AlGaO₃ (Cm), ε_biax = -0.75% in the (001) plane
functional: SevenNet-l3i5 (machine-learned potential)
volume: 10 Å³/atom

Zn₂Hg₂SeTe₃ (Pm), ε_biax = +2% in the (001) plane
functional: Stillinger-Weber (force field)
volume: 30 Å³/atom

FeLaO₃ (Pm-3m)
functional: PBEsol
volume: 11 Å³/atom
experiment: FeLaO3 (Pnma): volume = 12.14 Å³/atom (275 K, diffraction)

Ti₅W₃Si₆Ge₂ (Pmm2)
functional: PBEsol
volume: 15 Å³/atom

TiSnBa₂O₆ (Fm-3m)
functional: PBEsol
volume: 13 Å³/atom

Ga₇Co₃Dy₂Ge₂ (Cmcm)
functional: PBE
volume: 16 Å³/atom

WHfCN (P3m1), [0001] axis strained uniaxially by +1.5%
functional: PET-OMAD-S (machine-learned potential)
volume: 11 Å³/atom

ZnSiN₂ (P-6m2), under an applied pressure of 6 GPa
functional: PBE+D3(BJ)
volume: 11 Å³/atom

γ-MoC (P-6m2)
functional: r2SCAN
volume: 10 Å³/atom

ZnCd₂MgTe₄ (I-4), ε_biax = -0.5% in the (001) plane
functional: PET-OMat-S (machine-learned potential)
volume: 34 Å³/atom

ordered Sn₁.₅Ge₀.₅C (P3m1)
functional: PBE
volume: 20 Å³/atom

Cu₃AgNi₂ (Pm), ε_biax = +2.4% in the (001) plane
functional: PBEsol
volume: 12 Å³/atom